Calculated properties

tetragonal CsAg (space group I41md, no. 109)
functional: r2SCAN meta-GGA
magnetic moment: 0.00 μB/atom

triclinic Mg2Cd5FeSn4O16 (space group P1, no. 1)
functional: r2SCAN+U
remark: the magnetic order is undecided
magnetic moment: 0.00 μB/atom

monoclinic SnRuTeO7 (space group P21/c, no. 14)
functional: r2SCAN+rVV10
magnetic moment: 0.00 μB/atom

Sr2HfGeO6 (space group I4122)
functional: r2SCAN meta-GGA
magnetic moment: 0.00 μB/atom

Ti4B2N (space group C2/m)
functional: DFT (PBEsol)
magnetic moment: 0.00 μB/atom

orthorhombic K2TiO2S (space group Cmcm, no. 63)
functional: r2SCAN+rVV10
magnetic moment: 0.00 μB/atom

monoclinic LaTaCuSi (space group C2/m, no. 12)
functional: r2SCAN meta-GGA
remark: the magnetic order is undecided
magnetic moment: 0.01 μB/atom

orthorhombic MnFeB2 (space group Amm2, no. 38)
functional: r2SCAN meta-GGA
magnetic moment: 1.10 μB/atom
measured: MnFeB2 (alloy, Pnma): saturation moment per atom = 0.6816 μB (magnetometry)

monoclinic NbNi2As3 (space group C2/m, no. 12)
functional: r2SCAN+rVV10
magnetic moment: 0.00 μB/atom

monoclinic Ga7Ge2 (space group P2/m, no. 10)
functional: r2SCAN meta-GGA
magnetic moment: 0.00 μB/atom

TaW2Ge (space group P4/mmm)
functional: r2SCAN meta-GGA
magnetic moment: 0.00 μB/atom

tetragonal TiCo2Pt (space group P4/mmm, no. 123)
functional: r2SCAN meta-GGA
magnetic moment: 0.46 μB/atom